Computed values

crystal, symmetry, theory, remark, result, measured
Cd(OH)2, No. 36, hybrid DFT (HSE06), -, computed Eg^dir 3.24 eV, -
BaPb2F6, No. 71, PBE0, -, magnetic moment 0.0 μB/atom, -
Sm2ReMnB4, No. 11, DFT (r2SCAN), -, average volume per atom 13 Å3/atom, -
ordered KGa0.5Al0.5Te2, No. 82, DFT (r2SCAN), -, mass density 3.91 g/cm3; formation energy with respect to competing phases 37 meV/atom; energy of cohesion 3.02 eV/atom, -
Sc2FeAlSi, No. 44, DFT (r2SCAN), -, magnetic moment 0.3 μB/atom, -
ThNi2B2C, No. 139, DFT (r2SCAN), -, magnetic moment 0.0 μB/atom, -
SrAl2Te4, No. 97, r²SCANh, -, computed Eg^dir 2.51 eV; mass density 4.58 g/cm3, -
K2CuAuCl6, No. 14, "an optimally tuned hybrid (PBE-based, with a spin-orbit correction)", -, computed band gap indirectness (E_dir − Eg) from the optimally tuned hybrid 0.07 eV, -
SrMgNiH4, No. 198, DFT (r2SCAN), -, average volume per atom 12 Å3/atom, volume 11.71 Å³/atom (diffraction)
MgTe2O5, Pnma, HSEsol, -, average volume per atom 13 Å3/atom, "MgTe2O5 (Pbcn): volume 14.44 Å³/atom (295 K, diffraction)"
NaCdBi, No. 62, DFT (r2SCAN), -, average volume per atom 29 Å3/atom, -
hexagonal Y2O2S, No. 164, hybrid DFT (HSE06), -, computed Eg^dir 4.39 eV, -
cubic SnO2, No. 205, r²SCANh, -, formation energy per atom -1.8 eV/atom, "SnO2 (tetragonal, P42/mnm): formation enthalpy -577.6 kJ/mol (298.15 K)"
MnO, No. 187, r²SCAN+U, -, average volume per atom 11 Å3/atom, MnO (Fm-3m): volume 11.02 Å³/atom (diffraction)
I2O5, P21, r²SCAN+D4, -, magnetic moment 0.0 μB/atom, -
MgRhGa, P4/nmm, DFT (PBEsol), -, magnetic moment 0.0 μB/atom, -
NiB4O7, No. 63, DFT (r2SCAN), the magnetic order is undecided, "maximum magnetic moment on an individual atom 1.66 Bohr magnetons; saturation magnetization 0.00 T; lowest energy among non-FM spin configurations, referenced to FM 0.0 meV per magnetic atom", -
Li2NiFeO4, No. 10, DFT (r2SCAN), the magnetic order is undecided, "maximum magnetic moment on an individual atom 3.83 Bohr magnetons; saturation magnetization 1.00 T; abs(P(EF)) 100 %; lowest energy among non-FM spin configurations, referenced to FM 1 meV per magnetic atom", -
Na3BO3, No. 14, DFT (r2SCAN), -, computed Eg^dir 3.83 eV, -
FeSi-type RuGe, -, hybrid DFT (HSE06), -, computed bandgap 0.6 eV, "band gap 0.15 eV (B20 cubic, ceramic, electrical resistivity)"
Ba3La2Al2O7(O2)2, I4/mmm, "PBEsol, harmonic", -, "lowest zone-centre optic phonon wavenumber calculated with PBEsol (negative when imaginary) 54 cm-1; highest Γ-point phonon frequency without LO-TO splitting (PBEsol) 916 cm-1; minimum phonon wavenumber over wave vectors that double the unit cell (DFT-PBEsol, negative when imaginary) 23 cm-1; PBEsol frequency of the most unstable phonon mode (negative, or 0 if no mode is unstable) 0 cm-1; highest phonon frequency calculated with PBEsol 916 cm-1; centroid of the PBEsol phonon density of states 304 cm-1", -
Sm3ZrSb5, No. 193, "the Hubbard-I limit (on PBEsol, with multiplets scaled to measurement)", -, E(empty 4f) − EF 0.92 eV; Hubbard-I lanthanide valency 3, -
LaAgAu, No. 107, DFT (r2SCAN), -, formation energy per atom -0.5 eV/atom, -
LiPd3NbTe4, No. 215, DFT (PBE), -, formation energy per atom -0.4 eV/atom, -